Calculated properties

TaV3Si2C2 (P3m1), on the lattice of TaV3Ga2C2
functional: r2SCAN
resistivity ρ at 300 K: 36 micro-ohm cm

GaInNAs (Pmn2_1)
functional: PET-OMat-S (machine-learned potential)
wavenumber of the lowest-lying optical phonon at the Brillouin zone centre (negative if imaginary): 57.21 cm-1

Cu3Ti (Fm-3m)
functional: PBEsol
cell volume per atom: 12 Å³ per atom

LuBaO6I (P312), ε_biax = +3% in the (0001) plane
functional: BLYP
calculated electronic band gap: 0.8 eV

Mg2Zn2SeTe3 (P-4m2)
functional: HSE06
a-axis lattice constant: 4.360 angstrom
cell parameter along the c axis: 12.48 angstrom
density ρ: 4.485 g/cc
average nearest-neighbor distance ⟨d_NN⟩: 2.656 angstrom

Mn5S2Te3 (R3m)
functional: HSEsol
remark: not the ground state
total magnetic moment per atom: 2.5 Bohr magnetons per atom

BaAg4As2 (R-3m)
functional: PET-OMat-S (machine-learned potential)
Hill shear modulus: 13.18 GPa
VRH Young's modulus: 36.77 GPa
stiffness matrix element C11: 107.6 GPa
stiffness matrix element C12: 52.06 GPa
stiffness matrix element C13: 32.48 GPa
stiffness matrix element C33: 84.77 GPa

K4SiGeSb4 (I222)
functional: LDA
cell volume per atom: 34 Å³ per atom

Co5WTi4 (P4/mmm)
functional: PBEsol+DMFT
largest long-lived d-shell local moment in the paramagnetic state: 0.351 μB
max. d-shell μ_inst: 1.625 μB
quasiparticle mass enhancement factor m*/m_b: 1.480

Ni2SrB2N (I4/mmm)
functional: r2SCAN
remark: doubtful: two programs disagree under PBEsol
ρ_0λ along c: 12.28 10⁻¹⁶ Ω m²

GaSc2N3 (I4/mmm), ε_biax = +2% in the (001) plane
functional: MACE-MPA-0+D3(BJ) (machine-learned potential)
cell volume per atom: 11 Å³ per atom

BeCs4As2 (R-3m)
functional: PBEsol
cell volume per atom: 41 Å³ per atom

AcCuTeO6 (P312), +1.2% shear strain between [11-20] and [0001]
functional: PBEsol
wavenumber of the lowest-lying optical phonon at the Brillouin zone centre (negative if imaginary): 95.82 cm-1

TiP-type ZrAs, shear strain of +1.8% between the [11-20] and [0001] directions
functional: r2SCAN
electron-phonon coupling strength λ: 0.251
electron MFP at 300 K: 7.580 nm

ZnGeO3 (Amm2), under uniaxial strain of +0.8% in the [010] direction
functional: HSE06
calculated electronic band gap: 3.4 eV

WSc5YO12 (P1)
functional: r2SCAN+rVV10
remark: doubtful
hole effective mass (harmonic mean over directions): 1.329 mₑ

Cs2AuCl (Fm-3m)
functional: PBEsol
ΔH_f: -1.1 eV per atom

BeTe (F-43m), shear strain of +1.5% between the [110] and [001] directions
functional: PBEsol
remark: without LO-TO splitting
ω_max(Γ): 477 cm-1
experiment: BeTe (F-43m): highest zone-centre phonon 461 cm⁻¹ (film, Raman scattering)

HfBa2S2Se2 (I4/mmm), ε_biax = +2.4% in the (001) plane
functional: r2SCAN
cell volume per atom: 30 Å³ per atom

Sc2CuLiSe4 (I-42m), shear strain of +3.6% between the [100] and [001] directions
functional: PBEsol
low-frequency dielectric constant: 10

Cd4Hg2S3TeSe2 (Cm), -1.2% biaxial strain in the (001) plane
functional: r2SCAN
a-axis lattice constant: 22.07 angstrom
b-axis length: 4.262 angstrom
cell parameter along the c axis: 7.111 angstrom
density ρ: 6.120 g/cc
average nearest-neighbor distance ⟨d_NN⟩: 2.576 angstrom
shortest Te–neighbor distance in the first coordination shell: 2.765 angstrom

Cu2CaSr3 (P4/mmm)
functional: r2SCAN+D4
density of states N(E) averaged over approximately E_F ± 0.2 eV: 0.933 states/eV per atom

InZr3 (Pmmm)
functional: WC
cell volume per atom: 22 Å³ per atom
experiment: InZr3 (Pm-3m): volume 22.18 Å³/atom (diffraction)

Ga2In (I4/mmm)
functional: r2SCAN+SOC
density of states N(E) averaged over approximately E_F ± 0.2 eV: 0.354 states/eV per atom
Fermi-surface average of v_F: 12.19 10⁵ m/s